According to r2SCAN, Y₄MgSe₇ (Cm) has an average volume per atom of 25.2 Å^3/atom.

According to TM, LiAuTiMg (F4̄3m) has a formation energy of -0.25 eV per atom.

According to DD-r2SCANH, half-Heusler CoTiAs has a calculated band-gap energy of 1.67 eV.

At the HSE06 level, Zn₃CaSeTe₃ (R3m) shows a calculated minimum direct energy gap of 2.239 eV.

According to PBEsol, Ta3Cr (P4/mmm) (+2% biaxial strain in the (100) plane) (remark: without LO-TO splitting) has a highest optical phonon frequency at Γ of 250 cm-1.

At the HSE06 level, ordered AlAs₀.₈Sb₀.₂ (I4̄m2) (+0.5% strain applied along the [001] axis) shows a calculated band-gap energy of 1.77 eV.

According to TM, GaZn₃ (I4/mmm) has an average volume per atom of 14.6 Å^3/atom.

At the GFN1-xTB (tight binding) level, Ge5C3 (Cm) (+2% biaxial strain in the (001) plane) shows an average volume per atom of 15.8 Å^3/atom.

At the r2SCAN level, ε-InAu₃ (+1.5% equibiaxial strain in (001)) shows an average volume per atom of 18.5 Å^3/atom. When unstrained InAu3 (Pmmn) is measured, the volume is 17.98 Å³/atom (diffraction).

According to PET-MAD-S 1.6+D3(BJ) (machine-learned potential), RaSrO2 (R-3m) has an average volume per atom of 20.1 Å^3/atom.

At the r2SCAN level, D03 Fe3Ga (Fm-3m) shows a lattice parameter a of 5.797 Å, a ρ of 8.091 g cm⁻³ and an avg. NN distance rNN of 2.510 Å. Experimentally, it has a = 5.812 Å.

According to SCAN+rVV10, GaAl3SbAs3 (R3m) (-2.4% uniaxial strain along [1-100]) has a calculated band-gap energy of 0.31 eV.

According to HSE06+D3(BJ), GdHBr₂ (P6₃/mmc) (lattice fixed to that of ErHBr₂) has a highest spin magnetic moment among all atomic sites of 6.830 μB.

At the HSE12s level, Ta2V3 (Fmmm) (at 12 GPa) shows a calculated band-gap energy of 0.00 eV.

At the PBEsol level, Ca₄Ba₃O₇ (Immm) shows a calculated band-gap energy of 2.13 eV.

According to r2SCAN, TiNbGa2 (P4/mmm) has a formation energy of -0.45 eV per atom.

According to r2SCAN+D3(BJ), Sn₇GeAs₈Se₈ (P2) (at p = 2 GPa) has a lowest optical-branch frequency at the BZ center (negative for an imaginary mode) of 25.76 cm-1.

According to PBEsol, NbScS₄ (P2/c) has a B0 of 75 GPa.

At the r2SCAN level, Ti5Te (C2/m) shows a lowest optical-branch frequency at the BZ center (negative for an imaginary mode) of 116.4 cm-1.

At the PBEsol level, Rh₂YCa (Fm3̄m) shows an electron-phonon coupling parameter of 0.120 and an electronic mean free path ℓ at 300 K of 30.72 nm.

According to r2SCAN, Ti2RuZn (P4/mmm) (+1% uniaxial strain along [001]) has a lowest optical-branch frequency at the BZ center (negative for an imaginary mode) of 154.7 cm-1.

At the PBEsol level, geversite (PtSb₂) (-1.5% equibiaxial strain in (001)) shows a mean density of states in a window of roughly ±0.4 eV centred on EF of 0.167 states/eV per atom, a strain energy per atom of 8.684 meV per atom and a ⟨σ∥⟩ (tension positive) of -4.271 GPa.

According to r2SCAN, NbTiSrBaO₆ (F4̄3m) has a mean density of states in a window of roughly ±0.2 eV centred on EF of 0.215 states/eV per atom.

According to PBEsol, ZnNi₃Si₂ (P6/mmm) has a product of resistivity and electron mean free path in the ab plane of 19.66 10⁻¹⁶ Ω m², a ρλ figure of merit for c-axis transport of 6.169 10⁻¹⁶ Ω m², a ν_VRH of 0.277, a polycrystalline longitudinal sound velocity of 6.729 km/s, a vt (polycrystal) of 3.735 km/s and a Debye temperature from elastic constants of 529.6 K.

According to r2SCAN, Sr2LaFeO6 (Fm-3m) (on the lattice of Ba2LaFeO6) (remark: without LO-TO splitting) has a highest optical phonon frequency at Γ of 710 cm-1.

At the PBEsol level, GaNiY (P6₃/mmc) shows a ρ of 6.718 g cm⁻³, an avg. NN distance rNN of 2.621 Å, a lattice parameter a of 4.216 Å, a unit cell dimension c of 6.980 Å and an average nearest-neighbor distance at the 3-coordinate Ga site of 2.434 Å.

According to HSE06+D3, PF₅ (P6₃/mmc) (at p = 0.5 GPa) has a ΔV/V of -4.301 %.

At the HSE06 level, LaSrNS (R3m) (lattice fixed to that of CaLaNS) shows a calculated band-gap energy of 2.47 eV.

At the BLYP level, ordered Sc₀.₅In₀.₅N (R3̄m) (at p = 15 GPa) shows a calculated minimum direct energy gap of 2.764 eV.

According to MACE-MPA-0 (machine-learned potential), AgRbC₂ (P4/mmm) (remark: without LO-TO splitting) has a highest optical phonon frequency at Γ of 1908 cm-1. In the lab, AgRbC2 (P4/mmm) shows a highest zone-centre phonon of 1961 cm⁻¹ (powder, Raman).

According to r2SCAN+D3(BJ), BiLi₂RbBr₃Cl₃ (P1) has a mean clamped-ion dielectric constant of 2.927 and an isotropically averaged refractive index n(λ → ∞) of 1.711.

According to SOGGA, NaCl-type ScS (-2.25% strain applied along the [001] axis) has a mean density of states in a window of roughly ±0.2 eV centred on EF of 0.478 states/eV per atom, a mean magnitude of the group velocity on the Fermi surface of 7.824 10⁵ m/s, a strain energy per atom of 8.756 meV per atom and an axial stress under uniaxial loading (tensile positive) of -7.395 GPa.